Computed values

AlB5N6 (space group Amm2), at 1.5 GPa; PBE+D3(BJ); lattice parameter a 6.370 angstrom; unit cell dimension b 2.584 angstrom; lattice parameter c 13.73 angstrom; D_calc 2.425 g cm⁻³; average nearest-neighbour interatomic distance 1.472 angstrom; minimum distance from N to its nearest neighbors 1.375 angstrom
tetragonal TaSi₂ (space group I4/mmm); SevenNet-l3i5 (machine-learned potential) (remark: without LO-TO splitting); highest-frequency Γ mode without LO–TO splitting 432 1/cm
Li2NbBiO6 (space group R3); GGA-PBEsol; mean atomic volume 11.8 A^3/atom
hcp Ru; rSCAN; mean atomic volume 13.5 A^3/atom; vs expt.: volume = 13.55 Å³/atom (diffraction)
trigonal CaZrO₃ (space group P3m1), (0001) plane strained biaxially by -1%; LDA; (0001) out-of-plane strain 1.124 %
rhombohedral Mg₂Ge₂N₃Cl₃ (space group R3); AM05; electron band mass 0.40 m_e
Na2ClF (space group P4/mmm); PET-MAD-S 1.6 (machine-learned potential); Hill shear modulus 19.36 GPa; Young's modulus (Voigt–Reuss–Hill average) 48.82 GPa; C11 61.44 GPa; C12 26.85 GPa; C13 13.25 GPa; C33 76.50 GPa
monoclinic Al₂RuFeO₆ (space group C2/m); GGA-PBEsol; total magnetic moment per atom 0.27 Bohr magnetons per atom